At the r2SCAN+rVV10 level, Sn2OS3 (I41/acd) shows an enthalpy of formation of -0.64 eV atom⁻¹. According to r²SCAN, LiZnAs (P4/nmm) has an enthalpy of formation of -0.55 eV atom⁻¹. At the r²SCAN level, Heusler Co$_2$ZrSn shows an enthalpy of formation of -0.40 eV atom⁻¹. At the r2SCAN+rVV10 level, Zn$_2$AlO$_2$(AsO$_4$) (Pmn2$_1$) shows an enthalpy of formation of -2.02 eV atom⁻¹. At the r²SCAN level, WAlCN (Pnnm) shows an enthalpy of formation of -0.54 eV atom⁻¹. According to r²SCAN, BaPt$_2$Si$_2$ (I4/mmm) has an enthalpy of formation of -0.87 eV atom⁻¹. According to r²SCAN, FeNb$_5$O$_{14}$ (P$\bar{1}$) has an enthalpy of formation of -2.71 eV atom⁻¹. At the r2SCAN+rVV10 level, SiTeO$_5$ (P2$_1$) shows an enthalpy of formation of -1.86 eV atom⁻¹. According to r2SCANh, Be4AlO4N (R-3m) has an enthalpy of formation of -2.66 eV atom⁻¹. At the r2SCAN+rVV10 level, HoGaBr$_6$ (C2/m) shows an enthalpy of formation of -1.51 eV atom⁻¹. According to r²SCAN, InMoO$_3$ (P2$_1$/c) has an enthalpy of formation of -1.84 eV atom⁻¹. According to r²SCAN, Ba$_6$Y$_2$Al$_4$O$_{15}$ (C2) has an enthalpy of formation of -3.33 eV atom⁻¹. According to r2SCAN+rVV10, HfTiSe$_3$ (P2$_1$/m) has an enthalpy of formation of -1.43 eV atom⁻¹. At the r²SCAN level, Ni$_3$Pd$_4$Cu (P4mm) shows an enthalpy of formation of -0.02 eV atom⁻¹. At the r²SCAN level, apatite-type Ba$_{10}$(PO$_4$)$_6$S shows an enthalpy of formation of -3.10 eV atom⁻¹. According to r²SCAN, CaCuNiTe3 (P3) has an enthalpy of formation of -0.68 eV atom⁻¹. According to HSEsol, Cs$_4$Sb$_2$IBrCl$_{10}$ (P4mm) has an enthalpy of formation of -1.43 eV atom⁻¹. According to r²SCAN, Nd$_2$TiVO$_6$ (I4/m) has an enthalpy of formation of -3.35 eV atom⁻¹. At the r2SCAN+rVV10 level, GaSe (P-6m2) shows an enthalpy of formation of -0.68 eV atom⁻¹. When it is measured, the formation enthalpy is -159 kJ/mol (298 K). According to r²SCAN, FeRuIrAl (P4mm) has an enthalpy of formation of -0.51 eV atom⁻¹. According to r2SCAN+U+rVV10, MnGeTeO$_6$ (P2$_1$/c) has an enthalpy of formation of -1.57 eV atom⁻¹. According to r2SCAN+rVV10, CoRhZrTe6 (Pm, no. 6) (non-spin-polarized) has an enthalpy of formation of -0.53 eV atom⁻¹. According to r²SCAN, Zr$_2$MoN$_3$ (Cmcm) has an enthalpy of formation of -1.38 eV atom⁻¹. At the r2SCAN+rVV10 level, NiAu$_4$S$_3$ (P1) shows an enthalpy of formation of -0.06 eV atom⁻¹.